Calculated properties

Within r2SCAN+rVV10, Cd2AuAlTe4 (I-42m) is found to have a volume of 32.0 Å³/atom.
Within r2SCAN, orthorhombic CuBe (Cmcm, no. 63) is found to have a volume of 9.7 Å³/atom. In the lab, CuBe (Pm-3m) shows a volume of 9.82 Å³/atom (diffraction).
Within r2SCAN, KHfF5 (Pnma) is found to have a volume of 16.3 Å³/atom.
Within r2SCAN, CaCdO2 (P4/mmm) is found to have a volume of 13.3 Å³/atom.
Within r2SCAN, cubic Pd3InH (Pm-3m, no. 221) is found to have a volume of 13.2 Å³/atom.
Within r2SCAN, AcTeBr (P21/c) is found to have a volume of 40.9 Å³/atom.
Within r2SCAN+rVV10, orthorhombic K2SbF5 (Cmcm, no. 63) is found to have a volume of 16.2 Å³/atom. Experiment gives K2SbF5 (Cmcm) a volume of 17.45 Å³/atom (diffraction).
Within r2SCAN, rhombohedral Sc2(CN2)3 (R-3c, no. 167) is found to have a volume of 13.5 Å³/atom.
rhombohedral Cs6AgPb8 (R-3, no. 148) was studied in r2SCAN+rVV10, where its volume equals 46.7 Å³/atom.
Within r2SCAN, rhombohedral K3AlF6 (R-3, no. 148) is found to have a volume of 15.4 Å³/atom.
L-SbOF (Pnma, no. 62) was studied in optB86b-vdW, where its volume equals 17.1 Å³/atom. As measured, it has a volume of 16.62 Å³/atom (diffraction).
Within r2SCAN+rVV10, orthorhombic Cs2LiAlSb2 (Ibam, no. 72) is found to have a volume of 34.1 Å³/atom.
Cs2BiAuBr6 (Fm-3m) was studied in r2SCAN+rVV10, where its volume equals 35.3 Å³/atom.
cubic ordered Mg0.5Zn0.5O (F-43m, no. 216) was studied in r2SCAN+rVV10, where its volume equals 11.7 Å³/atom.
Li2CaSiO4 (Cm) was studied in r2SCAN, where its volume equals 10.5 Å³/atom. As measured, Li2CaSiO4 (I-42m) has a volume of 10.33 Å³/atom (diffraction).
rhombohedral Ti3ReC4 (R-3m, no. 166) was studied in r2SCAN, where its volume equals 10.1 Å³/atom.
Within r2SCAN, hexagonal SnTaS2 (P-6m2, no. 187) is found to have a volume of 21.0 Å³/atom. In experiments on SnTaS2 (P63/mmc), the volume is 20.49 Å³/atom (diffraction).
Within optB86b-vdW, tetragonal K2HgI2F2 (I4/mmm, no. 139) is found to have a volume of 27.9 Å³/atom.
Within r2SCAN, orthorhombic AgReO4 (Cmcm, no. 63) is found to have a volume of 16.9 Å³/atom. When AgReO4 (I41/a) is measured, the volume is 14.18 Å³/atom (297 K, diffraction).
Within r2SCAN, tetragonal ScZrN2 (P42/mmc, no. 131) is found to have a volume of 11.7 Å³/atom.
Within r2SCAN, K2Au (Cmcm) is found to have a volume of 50.7 Å³/atom.
Within vdW-DF3-opt2, trigonal Bi2As (P-3m1, no. 164) is found to have a volume of 32.6 Å³/atom.
Within r2SCAN, rhombohedral TlCrS2 (R3m, no. 160) is found to have a volume of 20.7 Å³/atom. In experiments on it, the volume is 19.80 Å³/atom (diffraction).
SbB5As4O20 (I-4) was studied in r2SCAN+rVV10, where its volume equals 11.5 Å³/atom.
Within PBE, hexagonal Li4PdPt (P6/mmm, no. 191) is found to have a volume of 13.8 Å³/atom.
Within PBEsol, hexagonal LiI is found to have a volume of 31.8 Å³/atom. Experiment gives LiI (Fm-3m) a volume of 27.00 Å³/atom (diffraction).
rock-salt RbCl (Fm-3m) was studied in r2SCAN+rVV10, where its volume equals 35.1 Å³/atom. When it is measured, the volume is 35.60 Å³/atom (diffraction).
Within PBEsol, tetragonal Ti3Be4B4 (I4/mmm, no. 139) is found to have a volume of 8.8 Å³/atom.
Within HSE06+D3, tetragonal ZrP2S6 (P42/m, no. 84) is found to have a volume of 22.5 Å³/atom.
hexagonal LiZnN (P63mc, no. 186) was studied in rev-vdW-DF2, where its volume equals 9.8 Å³/atom. In experiments on LiZnN (F-43m), the volume is 9.67 Å³/atom (diffraction).
Within rev-vdW-DF2, monoclinic (SCl2)(I2) (C2/c, no. 15) is found to have a volume of 34.1 Å³/atom.
Within r2SCAN+rVV10, PbBiAlTe4 (P-3m1) is found to have a volume of 34.8 Å³/atom.